According to DFT-r2SCAN, ordered In$_{0.5}$Al$_{0.25}$Ga$_{0.25}$S (C2, #5) (remark: doubtful: this method may have relaxed the cell to another structure than the given one) has a mean electronic relative permittivity of 6.019. According to DFT-PBEsol, MnAu5 (Cmmm) has a density of states within about 0.2 eV of the Fermi level of 0.390 states/eV per atom, a spin polarisation near the Fermi level of -21.98 %, a shear modulus (Hill average) of 30.56 GPa, a Young's modulus (Hill average) of 86.27 GPa, a largest spin moment on one atom of 4.123 μB and a Poisson's ratio (Hill average) of 0.412. At the DFT-r2SCAN level, LaAg$_2$SnGe (I4mm, #107) shows a density of states within about 0.2 eV of the Fermi level of 0.235 states/eV per atom, a Drude plasma energy (mean over directions) of 3.986 eV, a Drude plasma energy (in the basal plane) of 4.170 eV, a Drude plasma energy (along c) of 3.591 eV, a resistivity times mean free path, ρλ (mean over directions) of 24.71 10⁻¹⁶ Ω m² and a resistivity times mean free path, ρλ (in the basal plane) of 24.21 10⁻¹⁶ Ω m². According to rMS-RPBEl, Ir2PtNi (I-4m2) (+0.75% biaxial strain in the (001) plane) has a density of states within about 0.2 eV of the Fermi level of 1.148 states/eV per atom, a mean Fermi velocity of 3.415 10⁵ m/s, an energy relative to the unstrained cell of 2.433 meV/atom and a mean in-plane stress, positive in tension of 3.684 GPa. According to RS-DDH, CaBiAsO$_6$ (P312, #149) (under biaxial strain of -1% in the (11-20) plane) has a calculated smallest direct gap of 4.199 eV. At the DFT-PBEsol level, ordered ZnS$_{0.4}$Se$_{0.4}$Te$_{0.2}$ (R3m, #160) (+3% biaxial strain in (10-10), no Poisson relaxation) shows a lowest optical phonon at the zone centre (negative if imaginary) of 35.93 cm⁻¹. According to PBE0-1/3, SiF$_4$ (I-43m, #217) has a calculated smallest direct gap of 12.66 eV. At the DFT-r2SCAN level, monoclinic TaCsOBr2Cl2 (C2, No. 5) shows a static dielectric constant of 7. According to DFT-PBEsol, GaN (R3m, #160) (under an applied pressure of 7.5 GPa) has a static dielectric constant of 10. In experiments on GaN (wurtzite, P63mc) at ambient pressure, the static permittivity is 9. According to GFN1-xTB (tight binding), 2H-WSe2 (P63/mmc) (at 0.5 GPa) has a volume of 19 Å³/atom. In the lab, WSe2 (P63/mmc) at ambient pressure shows a volume of 20.15 Å³/atom (diffraction). According to PBEsol+D3(BJ), Li$_2$GaBS$_4$ (I-4, #82) has a hole mass (harmonic mean over directions) of 0.548 m_e. According to DFT-HSE06, TiW$_2$NbC$_4$ (Pmm2, #25) has a formation energy of -0.4 eV/atom. According to DFT-HSE06, Cd$_4$BeTe$_5$ (R3m, #160) (+1% [0001] uniaxial strain) has a calculated smallest direct gap of 1.684 eV. According to DFT-HSE06, Na2LaBiTe3S (Pm) (remark: doubtful: it includes the strain energy of another functional's geometry) has an energy of mixing from Na2LaBiTe4 and Na2LaBiS4 in the P2/m structure of 2.905 meV/atom. At the DFT-r2SCAN level, Y2ScInN4 (Pmmm) shows an electron effective mass of 0.26 m_e. According to DFT-r2SCAN, Sr$_2$CuPbTe$_4$ (P2/m, #10) has a formation energy of -0.9 eV/atom. According to SCAN+rVV10, CsSnBr$_3$ (I4/mcm, #140) has a formation energy of -1.5 eV/atom. At the DFT-HSE06 level, Nb4Pt (Fmmm) (on the lattice of Nb4Ni) shows a density of states within about 0.2 eV of the Fermi level of 0.802 states/eV per atom. According to HISS+SOC, PtZn (P4/nmm, #129) has a calculated band gap of 0.0 eV. At the OFR2 level, TaFe4Pd (F-43m) shows a magnetic moment of 1.2 μB/atom. At the SOGGA level, WZnAl$_2$ (I-4m2, #119) (under biaxial strain of +1% in the (001) plane) shows a volume of 15 Å³/atom. At the LC-ωPBE level, Ba2LaFeO6 (Fm-3m) (remark: not the ground state) shows a Poisson's ratio (Hill average) of 0.308, a longitudinal speed of sound in a polycrystal of 5.979 km/s, a transverse speed of sound in a polycrystal of 3.147 km/s and an elastic Debye temperature of 429.7 K. At the DFT-r2SCAN level, TlMgGaCl$_6$ (P312, #149) shows an electron effective mass of 1.23 m_e. At the DFT-PBEsol level, Mg6AgSn (P4/mmm) shows a lowest optical phonon at the zone centre (negative if imaginary) of 66.98 cm⁻¹, a resistivity from phonons at 300 K (in the basal plane) of 8.932 μΩ cm, a resistivity from phonons at 300 K (along c) of 8.308 μΩ cm, an electron-phonon coupling constant λ of 0.384 and an electrons' mean free path at 300 K of 13.06 nm. At the DFT-PBEsol level, CsKNaSb (P-3m1, #164) shows a hole mass (harmonic mean over directions) of 0.800 m_e, a shear modulus (Hill average) of 8.56 GPa, a Young's modulus (Hill average) of 21.06 GPa, an elastic constant C11 of 28.30 GPa and an elastic constant C12 of 8.82 GPa. According to DFT-HSE06, ordered Mg$_{0.25}$Zn$_{0.5}$Cd$_{0.25}$S$_{0.5}$Se$_{0.5}$ (Pm, #6) has a calculated band gap of 2.5 eV. At the AM05 level, Sn$_2$GePb$_5$ (Cmm2, #35) (+3% biaxial strain in (001), no Poisson relaxation) shows a density of states within about 0.2 eV of the Fermi level of 0.260 states/eV per atom, an energy relative to the unstrained cell of 13.92 meV/atom and a mean in-plane stress, positive in tension of 1.857 GPa. At the DFT-HSE06 level, Sc$_2$ZrGa (P4/mmm, #123) shows an elastic Debye temperature of 394.2 K. At the DFT-HSE06 level, L10 CoFe (P4/mmm, #123) shows a density of states within about 0.4 eV of the Fermi level of 0.298 states/eV per atom, a spin polarisation near the Fermi level of -31.11 % and a largest spin moment on one atom of 3.517 μB. In experiments on Fe0.5Co0.5 (B2, Pm-3m), the ordered moment is 3 μB (for Fe, ordered alloy, approximate value, polarised neutron diffraction). At the TM level, Ga2SnS (I-42d) shows a formation energy of -0.2 eV/atom. At the LAK level, BaNi$_3$Li$_2$ (P6/mmm, #191) (keeping the BaNi$_3$Zn$_2$ lattice) shows a calculated band gap of 0.0 eV. At the DFT-HSE06 level, KAu$_2$PSe$_4$ (I222, #23) (under an applied pressure of 1.5 GPa) shows a volume of 27 Å³/atom.